compound, symmetry, system, method, remark, highest-frequency Γ mode without LO–TO splitting [cm⁻¹], lab value
h-ScN, -, -, r2SCAN meta-GGA, without LO-TO splitting, 520, "ScN (Fm-3m): highest zone-centre phonon 340.7 cm⁻¹ (film, spectroscopic ellipsometry)"
TaP, P-6m2, -, r2SCAN meta-GGA, without LO-TO splitting, 366, "TaP (I41md): highest zone-centre phonon 411 cm⁻¹ (single crystal, Raman at room temperature)"
PdPtSn2, No. 31, -, MACE-MPA-0 (machine-learned potential), without LO-TO splitting, 170, -
Si3GeSn2, I-4m2, at 3 GPa, GFN1-xTB (tight binding), without LO-TO splitting, 391, -
Ga4TeSeS2, No. 156, "ε_biax = +1.5% in the (0001) plane, all other strains zero", rVV10, without LO-TO splitting, 291, -
PbWO4, No. 141, -, GGA-PBE, without LO-TO splitting, 918, "PbWO4 (scheelite, I41/a): highest zone-centre phonon 906 cm⁻¹ (300 K, Raman scattering)"
SnGeO4, No. 65, -, r2SCAN meta-GGA, without LO-TO splitting, 808, -
NbW, No. 65, -, PET-OMat-S (machine-learned potential), without LO-TO splitting, 219, -
CdZnTe2, P3m1, +3% biaxial strain in the (0001) plane, GGA-PBEsol, without LO-TO splitting, 172, -
SnO, -, two-dimensional (2D) nanosheet, r2SCAN meta-GGA, without LO-TO splitting, 637, -
TaNbP2, No. 44, -, PET-OMAD-S (machine-learned potential), without LO-TO splitting, 381, -
HfSnS4, No. 10, -, optB88-vdW, without LO-TO splitting, 318, -